DFT results

DFT (PBEsol) gives tetragonal MgInAlTe₄ [I-4, no. 82] (-1% [100] uniaxial strain) a static permittivity of 11.
DD-RSH-CAM predicts that orthorhombic N [C222₁, no. 20] has a calculated band gap of 15.4 eV. In experiments on N2 (Pa-3), the optical gap is 8.5 eV (film, 6 K, VUV absorption).
HSE06+D3 predicts that Cl [P21/c] (at 4.5 GPa) has a lowest optical phonon at the zone centre (negative if imaginary) of 101.3 cm⁻¹.
DFT (PBEsol) predicts that InAl3As4 [P3m1] (remark: without LO-TO splitting) has a top optical phonon of 368 cm-1.
vdW-DF3-opt2 gives tetragonal Ta₂Pt₃ [I4/mmm, no. 139] a density of states within about 0.2 eV of the Fermi level of 0.570 states/eV per atom.
DFT (PBEsol) predicts that tetragonal ordered MgSe₀.₅Te₀.₅ [I-42d, no. 122] has a static permittivity of 8.
DFT (r2SCAN) predicts that hexagonal Ti₃Mo₃Ge₂Si [P-62m, no. 189] has a volume of 15 Å³/atom.
PET-OMat-S (machine-learned potential) predicts that hexagonal NbMoCN [P-6m2, no. 187] (remark: without LO-TO splitting) has a top optical phonon of 596 cm-1.